Formula & Symmetry & Case & Functional & Aqueous decomposition free energy ΔG$_{pbx}$ at 1.23 V and pH 13 [eV/atom] & Fraction of non-O, non-H atoms dissolved or released as gas at pH 13 and 1.23 V [%] & Volume ratio of oxygen-containing solid products to the parent phase at pH 13 and 1.23 V \\
\hline
NiFe5O8 & R-3m & pH: 13 & a Pourbaix diagram (r2SCAN+U, with tabulated energies of ions and oxides) & 0.09 & 0.0 & 1.0 \\